Calculated properties

compound, symmetry, system, method, remark, result, experiment
normal spinel magnesium orthotitanate, -, -, r²SCAN, -, energy above hull 0.0 meV/atom; cohesive energy 5.95 eV/atom; density 3.62 g/cm³, "density = 3.53 g/cm³ (spinel, X-ray density)"
Tl2Au4S3, Pmmn, at a temperature of 300 K, r²SCAN, -, median speed (heat carriers along the best direction) 0.91 km/s; median lifetime (heat carriers along the best direction) 2.7 ps, -
BaRuF6, R-3m, -, r²SCAN, has imaginary modes; without LO-TO splitting, top optical phonon 613 cm⁻¹, -
thiospinel CuIr2S4, Fd-3m, -, r²SCAN, without LO-TO splitting, top optical phonon 406 cm⁻¹, "highest zone-centre phonon = 403 cm⁻¹ (cubic spinel (metallic), single crystal, 300 K, micro-Raman)"
SrAl4S7, Pmn21, -, r²SCAN, -, highest phonon frequency 552 cm-1; mean phonon frequency 264 cm-1; Debye temperature of the mean phonon frequency 506 K; widest phonon gap 29 cm-1; zero point energy 49.1 meV/atom; isochoric specific heat at 298 K 0.606 J/(g K), -
CuCd2GaSe4, I-42m, -, r²SCAN, -, Frohlich coupling (hole) 0.84; Frohlich coupling (electron) 0.22, -
SrMn(PO4)2, C2/m, -, r2SCAN+U, -, nearest neighbours (P–O) 1.51 Å; nearest neighbours (Mn–O) 1.84 Å; nearest neighbours (Sr–O) 2.59 Å, -
L12 Mn3Sb, -, -, r²SCAN, -, strongest Raman line efficiency 0 ×10⁻⁹ per cm per sr; total Raman efficiency 0 ×10⁻⁹ per cm per sr, -
Ca2RhTiO6, P21/c, at a temperature of 300 K, r²SCAN, -, frequency below which heat is carried (50%) 84 cm-1; frequency below which heat is carried (90%) 200 cm-1, -
GaCr4Se8, F-43m, at a temperature of 600 K, r²SCAN, -, frequency below which heat is carried (50%) 40 cm-1; frequency below which heat is carried (90%) 87 cm-1, -
LaBN2, P-1, holes, HSE06 + spin-orbit coupling, -, Seebeck coefficient at 600 K (doping 1e+18 per cm³) 737 μV/K; Seebeck coefficient at 600 K (doping 1e+19 per cm³) 538 μV/K; Seebeck coefficient at 600 K (doping 1e+20 per cm³) 342 μV/K; Seebeck coefficient at 600 K (doping 1e+21 per cm³) 158 μV/K, -
Sr2MnUO6, P21/c, -, r2SCAN+U, -, mean phonon frequency (Sr) 130 cm-1; mean phonon frequency (Mn) 191 cm-1; mean phonon frequency (U) 171 cm-1; mean phonon frequency (O) 354 cm-1, -